## hexagonal Co6Si2B [P-62m]
r²SCAN results
bulk elastic modulus: 230 GPa

## hexagonal Ta4Fe3 [P6/mmm]
r²SCAN results
bulk elastic modulus: 199 GPa

## hexagonal Lu2Co2Cl [P6_3/mmc]
PBEsol results
bulk elastic modulus: 59 GPa

## ZrNb2C3 [P-3m1]
r²SCAN results
bulk elastic modulus: 284 GPa

## hexagonal Mo2Ga2C [P6_3/mmc]
r²SCAN results
bulk elastic modulus: 166 GPa
observed: bulk modulus 139 GPa (synchrotron X-ray diffraction in a diamond anvil cell)

## CrAl3 [I4/mmm]
r²SCAN results
bulk elastic modulus: 101 GPa

## Sr2AsI [R-3m]
r²SCAN+rVV10 results
bulk elastic modulus: 31 GPa

## Cd2Sn2AsP3 [C2]
r²SCAN results
bulk elastic modulus: 62 GPa

## cubic AuSb [Fm-3m]
r²SCAN results
bulk elastic modulus: 94 GPa

## rhombohedral Rh2Zn5 [R-3m]
r²SCAN results
bulk elastic modulus: 128 GPa

## trigonal Li2AgF3 [P-3m1]
r²SCAN+rVV10 results
bulk elastic modulus: 82 GPa

## cubic Y3ScO6 [Ia-3]
r²SCAN results
bulk elastic modulus: 154 GPa

## tetragonal CdInAlS4 [I-4]
r²SCAN results
bulk elastic modulus: 37 GPa

## wurtzite CdTe [P63mc]
r²SCAN+rVV10 results
bulk elastic modulus: 42 GPa
observed: CdTe (zincblende, F-43m): bulk modulus 42 GPa

## monoclinic Ag2MoTe4O12 [C2/c]
r²SCAN results
bulk elastic modulus: 41 GPa

## monoclinic Mg2Nb2O7 [P2_1/c]
r²SCAN results
bulk elastic modulus: 140 GPa